Calculated properties

compound & symmetry & system & method & calculated band gap [eV] & measured \\
\hline
Cd1 Eu1 Pb1 & P6₃mc & (11-20) face, 7.5 Å film & HSEsol & 0.0 & - \\
Co2Pt3 & I4/mmm & (110) surface, 7.6 Å film & mBEEF & 0.0 & - \\
Ag4ZnIn2 & C2/m & - & WC & 0.0 & - \\
Cd1 Se1 & P4₂/mnm & - & r2SCAN & 1.2 & Cd1 Se1 (phase not stated): band gap = 1.7 eV (n-type electrode) \\
Hf1 Zr2 & P6/mmm & (10-10) face, 4.3 Å film & r2SCAN & 0.0 & bulk Hf1 Zr2 (phase not stated): band gap = 0 eV (a metal, no gap) \\
Al4 Fe1 Ir2 & P4/mmm & - & OFR2 & 0.0 & - \\
Ga4AlBN4Bi2 & Cm & - & r2SCAN+SOC & 0.0 & - \\
As1 P1 Rh1 & P2₁/c & (001) face, 8.2 Å film & HSE06 & 0.0 & - \\
Ag2 Au3 Ba3 & Cmcm & - & HSE06 & 0.0 & - \\
Au1 Cs2 H5 & I4mm & (100) face, 12.4 Å film & HSEsol & 2.4 & - \\
Li2 O3 Zr1 & Cmmm & - & PBEsol & 3.5 & Li2 O3 Zr1 (C2/c): smallest direct gap = 5.5 eV (powder, UV-vis diffuse reflectance) \\
Pb3 Se5 Sn2 & R-3m & (11-20) face, 8.5 Å film & HSE12 & 1.5 & - \\
Co3Ga4 & C2/m & - & HSE06 & 0.0 & - \\
Ca1 Mg5 Pt6 & Cmmm & - & PBEsol & 0.0 & - \\
Ag1 Br1 Cl1 & Cm & 2D slab, 4 layers & HSE06+D3(BJ) & 0.0 & - \\
Al1 Hf2 Mg1 Ni4 & P-3m1 & (10-10) face, 10.7 Å film & HSEsol & 0.0 & - \\
Au6 In1 Sb1 & Pmm2 & - & PBEsol & 0.0 & - \\
Al1 Ca1 Cu2 & - & film with its surfaces parallel to the (11-20) planes, about 10 Å thick, with Sn for the outermost Al & r2SCAN & 0.0 & - \\
Al2 La1 Pd5 & I4/mmm & (100) face, 8.3 Å film & HSE06 & 0.0 & - \\
Mn3PtNi4 & Cmmm & - & r2SCAN & 0.0 & - \\
Cr1 Ti2 & I4/mmm & (101) face, 14.5 Å film & HSE06 & 0.0 & - \\
Rh1 Sn2 & Fm-3m & - & HSE12s & 0.0 & Rh1 Sn2 (C16, I4/mcm): band gap = 0 eV (a metal, no gap) \\
Ca3 Pd2 Sn3 & C2/m & (010) face, 11.5 Å film & HSE06 & 0.0 & - \\
Ca2 Ge3 O8 & C2/m & (110) face, 10.3 Å film & HISS & 5.8 & - \\